## wurtzite BeS (P63mc)
DFT (PBEsol) results
density: 2.407 g/cm^3
mean nearest-neighbor separation: 2.093 Å
length of lattice vector a: 3.411 Å
lattice parameter c: 5.623 Å
mean bond length between the S site and its 4 nearest neighbours: 2.096 Å
measured: BeS (ZnS type, F-43m): density = 2.36 g/cm³

## CaCd2P2 (P-3m1)
DFT (PBEsol) results
frequency of the lowest Γ-point optical mode (negative values denote imaginary frequencies): 76.14 cm⁻¹
lattice thermal conductivity at 300 K, averaged over x, y and z: 3.569 W/m·K
phonon thermal conductivity κph in the plane normal to c at 300 K: 3.841 W/m·K
c-axis component of the lattice thermal conductivity tensor at 300 K: 3.025 W/m·K
directionally averaged lattice thermal conductivity at 300 K without isotope scattering: 3.618 W/m·K

## Mo (Im-3m), +1.6% biaxial strain in the (001) plane
DFT (r2SCAN) results
average DOS within approximately ±0.2 eV of the Fermi level: 0.577 states/eV per atom
Fermi-surface average of vF: 8.095 10⁵ m/s
direction-averaged Drude plasma frequency: 8.413 eV
free-carrier plasma energy in the ab plane: 8.354 eV
Drude plasma energy ħω_p along the c axis: 8.531 eV
mean ρ0 × λ over crystal directions: 6.451 10⁻¹⁶ Ω m²
measured: Mo (Im-3m): product of resistivity and mean free path = 7.7 10⁻¹⁶ Ω m² (film, 295 K, by Fuchs' model, Fuchs-Sondheimer fit of resistivity against thickness); unstrained Mo (Im-3m): plasma energy = 7.46 eV (by Drude fit to optical constants), plasma energy = 7.5 eV

## Mo2CGe (P-6m2)
DFT (r2SCAN) results
frequency of the lowest Γ-point optical mode (negative values denote imaginary frequencies): 182.2 cm⁻¹
basal-plane ρe-ph at 300 K: 32.49 μΩ-cm
c-axis electron-phonon resistivity at 300 K: 15.12 μΩ-cm
λep: 0.359
electron mean free path at 300 K: 6.787 nm